First-principles data

Cu2HfO3 (C2/m) was studied in DFT (r2SCAN), where its magnetization M equals 0.00 μ_B/atom.

N4O2Sc4Zr (C2/m) was studied in DFT (r2SCAN), where its rigidity modulus equals 129 GPa and its Young's modulus E equals 314 GPa.

FeO6Si2Sr (C2221) was studied in r2SCAN+U, where its maximum on-site magnetic moment equals 3.35 Bohr magnetons, its spontaneous magnetization equals 0.00 T and its ferromagnetic stabilization energy relative to the lowest competing magnetic order equals -2 meV per magnetic atom.

Ca3Nb3O12TiY (Pc) was studied in DFT (r2SCAN), where its formation energy from the elements equals -3.16 eV/atom.

AlMoO3 (P63/mmc) was studied in r2SCAN+U, where its m_net per magnetic atom (spins free to rotate) equals 0.00 Bohr magnetons.

Co3In2RhTi2 (P42/mcm) was studied in DFT (r2SCAN), where its rigidity modulus equals 81 GPa and its Young's modulus E equals 208 GPa.

Within r2SCAN+rVV10, Cu4O4Sn (P1) (remark: the magnetic order is undecided) is found to have a maximum on-site magnetic moment of 0.59 Bohr magnetons, a magnitude of the spin polarisation of the Fermi-level density of states of 2 % and a ferromagnetic stabilization energy relative to the lowest competing magnetic order of -52 meV per magnetic atom.

PbPo2Sn (R-3m) was studied in r2SCAN+rVV10, where its calculated density equals 8.81 g/cm³, its energy above the lowest-energy combination of other phases equals 7 meV/atom and its cohesive energy equals 3.10 eV/atom.

Within DFT (r2SCAN), Mn17Co10SnSi8 (I4/mmm) is found to have a calculated E_g of 0.00 eV.

Ni7B (Cmcm) was studied in DFT (r2SCAN), where its formation energy from the elements equals -0.04 eV/atom.

ErO9Ru3 (R-3m) was studied in DFT (r2SCAN), where its bulk modulus K equals 121 GPa.

SrZr3N3S2F (Amm2) was studied in DFT (r2SCAN), where its calculated density equals 4.65 g/cm³, its energy above the lowest-energy combination of other phases equals 221 meV/atom and its cohesive energy equals 6.15 eV/atom.

Hf2N4Ti (Pnma) was studied in DFT (r2SCAN), where its volume equals 11.1 Å^3/atom.

FeZr2 (I4/mmm) was studied in DFT (r2SCAN), where its volume equals 18.8 Å^3/atom. In the lab, FeZr2 (I4/mcm) shows a volume of 19.01 Å³/atom (diffraction).

Within r2SCAN+rVV10, SbTe3 (C2) is found to have a calculated E_g of 0.00 eV.

Within hybrid DFT (HSE06), BaO9Sr2Tc3 (P63/mmc) is found to have a formation energy from the elements of -2.24 eV/atom.